First-principles data

KSrGeNbO6 (F-43m)
functional: hybrid DFT (HSE06)
computed least direct gap: 4.53 eV

CuScSiS4 (I-4)
functional: hybrid DFT (HSE06)
computed least direct gap: 3.17 eV

PrZn3MnN4 (P-1)
functional: DFT (r2SCAN)
remark: 4f levels left out
computed least direct gap: 0.22 eV

AgInS2 (AIS) (P3m1)
functional: hybrid DFT (HSE06)
computed least direct gap: 1.97 eV
experiment: AgInS2 (chalcopyrite, I-42d): band gap = 1.9 eV (298 K, low-temperature form)

ZrV2O5 (Pmc2_1)
functional: r²SCAN+U
computed least direct gap: 0.96 eV

MgGeSb2 (I-42d)
functional: hybrid DFT (HSE06)
computed least direct gap: 0.93 eV

SrSi2 (strontium disilicide) (Pnma)
functional: hybrid DFT (HSE06)
computed least direct gap: 1.25 eV
computed band gap with spin-orbit coupling: 1.05 eV
experiment: SrSi2 (P4132): smallest direct gap = 0.04 eV (polycrystal, interband onset in infrared optical conductivity), band gap = 0.04 eV (infrared optical conductivity)

Cs2ReF6 (cesium hexafluororhenate(IV)) (P-3m1)
functional: hybrid DFT (HSE06)
computed least direct gap: 4.18 eV

VP2O7 (Pbca)
functional: r²SCAN+U
computed least direct gap: 1.07 eV

Mn(SH)Br (Pmn2_1)
functional: hybrid DFT (HSE06)
computed least direct gap: 3.81 eV

CmTeI (Pmmn)
functional: hybrid DFT (HSE06)
computed least direct gap: 2.28 eV

Mn3(P2S6)S (P3m1)
functional: hybrid DFT (HSE06)
computed least direct gap: 1.63 eV

Ca2TiReO6 (P-1)
functional: hybrid DFT (HSE06)
computed least direct gap: 1.88 eV

Hf3O4H4 (Pmmn)
functional: hybrid DFT (HSE06)
computed least direct gap: 3.35 eV

Cs6Te2S (I4/mmm)
functional: hybrid DFT (HSE06)
computed least direct gap: 2.77 eV

In3As5F12 (P6_3mc)
functional: hybrid DFT (HSE06)
computed least direct gap: 2.33 eV
computed band gap with spin-orbit coupling: 2.28 eV

SrInAlO4 (Pnma)
functional: DFT (r2SCAN)
computed least direct gap: 3.79 eV

Cs6MgGe8 (Pnnm)
functional: hybrid DFT (HSE06)
computed least direct gap: 1.76 eV
computed band gap with spin-orbit coupling: 1.73 eV
density: 3.86 g/cm³
energy above competing phases: 34 meV/atom

Ag3AuTe2 (I4_132)
functional: DFT (r2SCAN)
computed least direct gap: 0.36 eV
experiment: band gap = 0.58 eV (cubic petzite, powder, 300 K, UV-Vis-NIR diffuse reflectance)

4H-SrMnO3 (P63/mmc)
functional: r²SCANh
computed least direct gap: 3.31 eV
density: 5.50 g/cm³
experiment: SrMnO3 (4H hexagonal perovskite, P63/mmc): band gap = 2.5 eV (film, UV-Vis transmission)

ordered GeSe0.75S0.25 (P-1)
functional: hybrid DFT (HSE06)
computed least direct gap: 1.45 eV
computed band gap with spin-orbit coupling: 1.43 eV
experiment: GeSe0.75S0.25 (alloy, Pnma): band gap = 1.27 eV (nanostructure, diffuse reflectance)

VSeS (P63mc)
functional: hybrid DFT (HSE06)
computed least direct gap: 0.92 eV

Ge2MoO7 (Cmmm)
functional: r²SCAN+rVV10
computed least direct gap: 1.00 eV

Ca3La2N4 (Cm)
functional: DFT (r2SCAN)
computed least direct gap: 0.26 eV

BaClF5 (P2_1/m)
functional: hybrid DFT (HSE06)
computed least direct gap: 5.54 eV

LiGaAl2As2Se2 (Pmc2_1)
functional: hybrid DFT (HSE06)
computed least direct gap: 2.09 eV

In2MoO5 (C2/c)
functional: hybrid DFT (HSE06)
computed least direct gap: 1.93 eV
density: 6.70 g/cm³

NaFeB2O6 (C2/c)
functional: hybrid DFT (HSE06)
computed least direct gap: 1.92 eV

T′-neodymium copper oxide (I4/mmm)
functional: r²SCAN+U
remark: 4f levels left out
computed least direct gap: 1.18 eV

Cs2Cr3Se4 (Cm)
functional: DFT (r2SCAN)
computed least direct gap: 1.00 eV

chalcanthite (CuSO4·5H2O)
functional: hybrid DFT (HSE06)
computed least direct gap: 4.59 eV

BaHfSe3 (P6_3cm)
functional: r²SCANh
computed least direct gap: 0.98 eV
computed band gap with spin-orbit coupling: 0.82 eV
density: 6.33 g/cm³
energy above competing phases: 29 meV/atom